C6H5AsN2S2 (P-1): calculated and measured properties

Volume: calculated: r²SCAN+rVV10 12.47 Å³/atom | measured: 12.93 Å³/atom (93 K, diffraction)